Simulation summary

Within GFN1-xTB (tight binding), ordered Ga0.6Al0.4P0.8Sb0.2 (space group Imm2) ((001) biaxial strain, ε = +1.5%) is found to have a volume of 23.2 Å³/atom.
Within PET-OMAD-S (machine-learned potential), In2Ga4AlP7 (space group R3m) is found to have a volume of 21.6 Å³/atom.
Ta3Ni (space group Pm-3n) was studied in MACE-MPA-0 (machine-learned potential), where its volume equals 16.1 Å³/atom.
MnCo7 (space group I4/mmm) was studied in DFT (PBEsol), where its volume equals 10.8 Å³/atom.
Within r2SCAN meta-GGA, ordered Hf0.25Zr0.25Ti0.5O2 (space group P422) is found to have a volume of 10.4 Å³/atom.
Within rev-vdW-DF2, WTi2S6 (space group P-6m2) is found to have a volume of 19.0 Å³/atom.
Within r2SCAN meta-GGA, Gd4PtHg2Ga (space group Pmmm) (uniaxially strained by -0.75% along [010]) is found to have a volume of 24.2 Å³/atom.
chalcopyrite MgGeP2 ((001) biaxial strain, ε = +2%) was studied in DFT (PBEsol), where its volume equals 22.1 Å³/atom.
AgAlClBr3 (space group P1) was studied in r2SCAN meta-GGA, where its volume equals 31.9 Å³/atom.
Hf4AuGeC2 (space group P-6m2) ((0001) biaxial strain, ε = -3%) was studied in HSE06 hybrid DFT, where its volume equals 15.5 Å³/atom.
Within PET-OMAD-S (machine-learned potential), orthorhombic perovskite CdTiO3 (space group Pnma) (uniaxially strained by -0.8% along [001]) is found to have a volume of 10.9 Å³/atom. In the lab, unstrained CdTiO3 (Pna21) shows a volume of 11.03 Å³/atom (diffraction).
Within HSE06+D3, Ga7AlSe5S3 (space group P3m1) is found to have a volume of 24.0 Å³/atom.
Within DFT (PBEsol), Hf2Co3Ni4 (space group C2/m) ((010) biaxial strain, ε = -1.6%) is found to have a volume of 12.0 Å³/atom.
Ga4Se3S (space group P63mc) was studied in PET-OMAD-S+D3(BJ) (machine-learned potential), where its volume equals 22.2 Å³/atom.
Within r2SCAN meta-GGA, TaMo2W3Al2 (space group C2) (-1.5% biaxial strain in the (001) plane) is found to have a volume of 15.3 Å³/atom.
FeIrNiGa (space group F-43m) was studied in HSE06 hybrid DFT (remark: doubtful), where its volume equals 13.2 Å³/atom.
Within DFT (PBEsol), Sc4RuAg3 (space group P4/mmm) is found to have a volume of 18.4 Å³/atom.
Hf2In2C (space group R-3m) was studied in DFT (PBEsol), where its volume equals 19.0 Å³/atom.
Cu2SnTe3 (space group Imm2) ((010) biaxial strain, ε = +0.5%) was studied in SevenNet-l3i5 (machine-learned potential), where its volume equals 29.5 Å³/atom.
CoNi (space group Pmma) (under 5 GPa pressure) was studied in MACE-MPA-0 (machine-learned potential), where its volume equals 10.7 Å³/atom.
Cd3SnS3Te (space group Amm2) was studied in r2SCAN meta-GGA, where its volume equals 23.7 Å³/atom.
Fe2MnNiGe8 (space group Immm) was studied in DFT (PBEsol), where its volume equals 16.5 Å³/atom.
BaSrMnVO6 (space group F-43m) was studied in TM (remark: doubtful), where its volume equals 11.6 Å³/atom.
Fe9Co2Ni (space group P4/mmm) was studied in DFT (PBEsol), where its volume equals 11.0 Å³/atom.